| formula | space group | case | theory | remark | theoretical electronic band gap [eV] | experiment |
|---|---|---|---|---|---|---|
| TiZrTaSe6 (titanium zirconium tantalum selenide) | R3 | ultrathin sheet, 2-layer stack | vdW-DF-cx | - | 0.00 | - |
| Nb-Ir-Ga-Bi compound Nb2Ir2GaBi | I-42d | - | vdW-DF-cx | - | 0.38 | - |
| Hf-Mn-Ir-Rh compound HfMnIrRh | F-43m | (110) surface plane, 4.4 Å thin film | HSE06 hybrid DFT | - | 0.00 | - |
| Ag2CuFrSTe | Cm | - | HSE06 hybrid DFT | - | 2.72 | - |
| La-Co-Au compound La5CoAu2 | Pbam | (010) surface plane, 18.6 Å thin film | PBEsol+DMFT | - | 0.00 | - |
| Zr4N5 (zirconium nitride) | I4/m | (100) surface plane, 14.4 Å thin film | HSE06 hybrid DFT | - | 0.00 | - |
| Co-Cu-Sn compound CoCuSn6 | R-3 | (10-10) surface plane, 8.8 Å thin film | r2SCAN meta-GGA | - | 0.00 | - |
| Ge4Se4SnTe | R3m | - | DFT (PBEsol) | - | 0.26 | - |
| rutile germanium oxide | - | - | r2SCAN meta-GGA | - | 2.40 | band gap = 4.68 eV (rutile, 10 K, optical absorption) |
| AgSnMnTe3 (silver tin manganese telluride) | P2_1/m | (001) surface plane, 9.3 Å thin film | HSE06 hybrid DFT | - | 0.00 | - |
| As3Ca4H4PZn4 | Cm | - | GW (G0W0@PBEsol) | - | 1.66 | - |
| Co3Ge2Si2 | Cm | - | HSE06 hybrid DFT | - | 0.00 | - |
| PdPt2NiGe2 (palladium platinum nickel germanide) | P3m1 | (11-20) surface plane, 8.0 Å thin film | HSE06 hybrid DFT | - | 0.00 | - |
| Ga2AlAsSe3 | Cm | (010) surface, 9.7 Å film | HSE06 hybrid DFT | doubtful: the cell's symmetry or starting geometry may have kept it from a lower structure | 1.93 | - |
| La5Lu3O28Si8 | P1 | - | DD-RSH-CAM | - | 8.39 | - |
| ScMnGe (scandium manganese germanide) | P4/nmm | (001) surface plane, 20.2 Å thin film | HSE06 hybrid DFT | - | 0.00 | - |